Ba2Mg2Sb3 [C2/m], +1% uniaxial strain along [001], other dimensions held
functional: HSE06
computed smallest direct gap: 0.806 eV
energy relative to the unstrained cell: 0.723 meV/atom
uniaxial stress, positive in tension: 0.707 GPa

CO2 [Pnma]
functional: LDA
computed band gap: 6.3 eV

HfRhIn5 [P4/mmm]
functional: r2SCAN
density of states within about 0.2 eV of the Fermi level: 0.374 states/eV per atom
shear modulus (Hill average): 36.71 GPa
Young's modulus (Hill average): 97.49 GPa
elastic constant C11: 154.2 GPa
elastic constant C12: 50.29 GPa
elastic constant C13: 72.80 GPa

Ca7In3O2 [Cmmm]
functional: r2SCAN
computed band gap: 0.0 eV

BaBiO3 [Pm-3m], at 2 GPa
functional: LDA
volume: 16 Å³/atom
measured: BaBiO3 (C2/m) at ambient pressure: volume 16.51 Å³/atom (diffraction)

body-centered cubic K
functional: LDA
elastic constant C44: 4.08 GPa
Poisson's ratio (Hill average): 0.328
measured: C44 1.88 GPa (single crystal, 298 K, adiabatic), Poisson's ratio 0.35 (bcc)

MgVH6 [R-3m]
functional: GAM
remark: doubtful: it includes the strain energy of another functional's geometry
formation energy: 0.6 eV/atom

V11Co [Immm]
functional: r2SCAN
lattice constant a: 4.242 Å
lattice constant b: 5.921 Å
lattice constant c: 12.31 Å
density: 6.652 g/cm³
mean distance to the nearest neighbour: 2.516 Å

CrGaAl2 [I4/mmm]
functional: r2SCAN
volume: 15 Å³/atom

Y4SiGeTe2 [Imma], Imma atomic arrangement with 62% mixed pairs
functional: MS-PBEl
computed band gap: 0.0 eV

LaSb [P63/mmc]
functional: r2SCAN
computed smallest direct gap: 0.545 eV

RhCu5 [C2/m]
functional: PET-OMat-S (machine-learned potential)
formation energy: 0.0 eV/atom

NpCuNO [P4/nmm]
functional: r2SCAN
computed band gap: 0.0 eV

PbIn2O4 [Fd-3m]
functional: r2SCAN+D3(BJ)
hole mass (harmonic mean over directions): 1.373 m_e

Hg2MgSTe2 [I-4m2], (110) biaxial strain, ε_∥ = +1%, ε_⊥ = 0
functional: PET-OMat-S (machine-learned potential)
energy relative to the unstrained cell: 1.558 meV/atom
mean in-plane stress, positive in tension: 0.748 GPa

ZrSnSi2O8 [I-4]
functional: mBJ
remark: doubtful
hole mass (harmonic mean over directions): 2.037 m_e